Computed values

Ca3Pd2 (space group Immm); PET-OMAD-S (machine-learned potential) (remark: without LO-TO splitting); highest Γ-point phonon frequency 206 cm-1
Ta1 Ti2 W5 (space group No. 12), +4.5% biaxial strain in the (001) plane; DFT-PBEsol (remark: without LO-TO splitting); highest Γ-point phonon frequency 292 cm-1
In1 Ta1 Zr2 (space group No. 123); DFT-HSE06 (remark: without LO-TO splitting); highest Γ-point phonon frequency 191 cm-1
C2 Ge1 Si11 (space group No. 160), -2.4% uniaxial strain along [0001]; SevenNet-0 (machine-learned potential) (remark: without LO-TO splitting); highest Γ-point phonon frequency 687 cm-1
K1 O3 Ta1 (space group No. 221), +2.4% uniaxial strain along [001]; DFT-r2SCAN (remark: without LO-TO splitting); highest Γ-point phonon frequency 531 cm-1 [measured: unstrained K1 O3 Ta1 (Pm-3m): highest zone-centre phonon 546 cm⁻¹ (single crystal, 300 K, hyper-Raman scattering)]
monoclinic Cu2GeS3, +0.5% biaxial strain in the (010) plane; DFT-PBEsol (remark: without LO-TO splitting); highest Γ-point phonon frequency 385 cm-1
F2 O1 S1 (space group No. 1); HSE06+D3(BJ) (remark: without LO-TO splitting); highest Γ-point phonon frequency 1335 cm-1
Al2 C2 Ti3 V1 (space group No. 156); DFT-r2SCAN (remark: without LO-TO splitting); highest Γ-point phonon frequency 663 cm-1
Te2 Ti1 (space group No. 186), +4.5% biaxial strain in the (0001) plane, other dimensions held; rVV10 (remark: without LO-TO splitting); highest Γ-point phonon frequency 228 cm-1
NaCuC2 (space group P4/mmm), -1% biaxial strain in the (110) plane; r²SCAN+D4 (remark: without LO-TO splitting); highest Γ-point phonon frequency 2037 cm-1
ReRh2 (space group Cmcm), -2% biaxial strain in the (010) plane; DFT-r2SCAN (remark: without LO-TO splitting); highest Γ-point phonon frequency 286 cm-1
Au2 Nb1 V1 (space group No. 123), -0.75% biaxial strain in the (110) plane; optPBE-vdW (remark: without LO-TO splitting); highest Γ-point phonon frequency 195 cm-1